- Cu3Ir2Pt (P-6m2, no. 187), +2.25% (0001) biaxial strain: r²SCAN lattice constant a 2.734 Å, c-axis lattice parameter 12.68 Å, mass per unit volume 15.58 g/cm3, avg. NN distance rNN 2.631 Å, min. Pt–1NN distance 2.662 Å, maximum first-shell Pt–neighbour separation r_max 2.734 Å
- PbHgS2 (Amm2): vdW-DF-C09 heat of formation -0.45 eV/atom
- ZnSe (R3m, no. 160), -2% (0001) biaxial strain: r²SCAN atomic volume 22.1 Å3/atom [experimental value: unstrained ZnSe (F-43m): volume = 22.55 Å³/atom (diffraction)]
- ScMoN3 (Ama2), on the lattice of YMoN3: SCAN+rVV10 calculated band-gap energy 0.90 eV
- ordered KInSi1.5Ge0.5O6 (P1, no. 1): HSE06 electron effective mass m* 0.42 mₑ
- rhombohedral Sb (R-3m, no. 166), sheared by +1.12% between the [1-100] and [0001] axes: TASK electronic density of states near the Fermi level (within about 0.2 eV) 0.033 states/eV per atom
- Ga4BAs5 (I-4, no. 82): GFN1-xTB (tight binding) atomic volume 21.3 Å3/atom
- WLaN2 (P4/mmm, no. 123): HSE06 electronic density of states near the Fermi level (within about 0.2 eV) 0.286 states/eV per atom, average Fermi velocity 7.962 10⁵ m/s
- Au2ZnGeS4 (I-42m): PBEsol heat of formation -0.24 eV/atom
- AlZr2Sc (P4/mmm, no. 123): BEEF-vdW K0 85 GPa
- Zn3Cd4S5Te2 (R3m, no. 160): r²SCAN lattice constant a 4.119 Å, c-axis lattice parameter 72.32 Å, mass per unit volume 4.976 g/cm3, avg. NN distance rNN 2.483 Å, min. Zn–1NN distance 2.329 Å, maximum first-shell Zn–neighbour separation r_max 2.626 Å
- AlPSe3 (C2/m, no. 12): r²SCAN+D3(BJ) atomic volume 25.6 Å3/atom
- InGaAg2Sr (Imm2, no. 44): r²SCAN λ 0.424, electron mean free path (EMFP) at 300 K 8.887 nm
- MgTa2O6 (C2/m): ωB97X calculated minimum direct energy gap 11.47 eV [experimental value: MgTa2O6 (P42/mnm): optical gap = 4.28 eV (at an unstated temperature, from the absorption edge in transmission, on a single crystal)]
- VAg3S3Se (R3m, no. 160): MACE-MPA-0 (machine-learned potential) K0 15 GPa
- Cs2BeO2 (I4/mmm): PBE0 calculated minimum direct energy gap 4.974 eV
- ordered Mg0.25Cd0.25Hg0.5S (Cm, no. 8): SevenNet-l3i5 (machine-learned potential) atomic volume 25.9 Å3/atom
- Mg3BeS2Se2 (R3m): PBEsol harmonic mean of the directional hole effective masses 0.580 mₑ, shear modulus (VRH average) 15.54 GPa, Young's modulus (Voigt–Reuss–Hill average) 42.72 GPa, C11 76.52 GPa, C12 44.45 GPa
- ordered Mg0.5Hg0.5S (P3m1, no. 156), +1.5% [1-100] uniaxial strain: PBEsol atomic volume 24.0 Å3/atom
- PbSn3Si2 (Imm2, no. 44): LDA electronic density of states near the Fermi level (within about 0.2 eV) 0.032 states/eV per atom, shear modulus (VRH average) 33.09 GPa, Young's modulus (Voigt–Reuss–Hill average) 82.56 GPa, Poisson's ratio (Voigt–Reuss–Hill average) 0.248, polycrystalline longitudinal elastic wave velocity vl 4.062 km s⁻¹, isotropic aggregate VS 2.353 km s⁻¹
- ordered PbSe0.5Te0.5 (P-6m2, no. 187): PET-MAD-S 1.6 (machine-learned potential) atomic volume 39.8 Å3/atom
- ordered Sn0.1Ge0.9 (Imm2, no. 44): HSE06 (remark: doubtful) calculated band-gap energy 0.30 eV [experimental value: Sn0.1Ge0.9 (alloy, Fd-3m): smallest direct gap = 0.53 eV (film, 59 nm, 82 K, photovoltage spectroscopy)]
- Ru2Gd (Fd-3m, no. 227): PBEsol (remark: not the ground state; without LO-TO splitting) highest Γ-point phonon frequency 260 1/cm
- Hg2PbTeSSe (P21, no. 4), keeping the CdHg2TeSSe lattice: PET-MAD-S 1.6 (machine-learned potential) (remark: without LO-TO splitting) highest Γ-point phonon frequency 315 1/cm